1. In2Ga3N2As3 (Imm2), -1% [100] uniaxial strain: PET-MAD-S 1.6 (machine-learned potential) volume per atom 19.4 Å^3/atom
2. NiGe (Pm-3m): PET-OMat-S (machine-learned potential) volume per atom 13.1 Å^3/atom; vs expt.: NiGe (Pnma): volume 13.40 Å³/atom (diffraction)
3. MgNiO2 (R-3m), -1.2% biaxial strain in the (0001) plane: MACE-MPA-0 (machine-learned potential) volume per atom 9.5 Å^3/atom
4. ordered Zr0.25Hf0.75O2 (C222), (010) plane strained biaxially by -1%: PET-OMat-S+D3(BJ) (machine-learned potential) volume per atom 14.0 Å^3/atom
5. Ta4Nb3C7 (R-3m), (0001) plane strained biaxially by +1%: PET-OMat-S (machine-learned potential) volume per atom 11.4 Å^3/atom
6. NaCoF4 (Cmmm), (001) plane strained biaxially by -0.5%: MACE-MPA-0 (machine-learned potential) volume per atom 14.0 Å^3/atom
7. ordered Sc0.75Ga0.25N (Cmmm): PET-MAD-S 1.6+D3(BJ) (machine-learned potential) volume per atom 10.8 Å^3/atom
8. HfTi3Ge2Si6 (P2), (001) plane strained biaxially by -0.75%: PBE volume per atom 15.0 Å^3/atom
9. CdZn3SeTe3 (P3m1): Stillinger-Weber (force field) volume per atom 28.1 Å^3/atom
10. scandium orthotantalate (P-4m2), at p = 10 GPa: LDA volume per atom 9.6 Å^3/atom
11. CoAuAl3 (P3m1): LDA volume per atom 14.7 Å^3/atom
12. diamond cubic Si (Fd-3m): SCAN volume per atom 20.1 Å^3/atom; vs expt.: volume 20.02 Å³/atom (diffraction)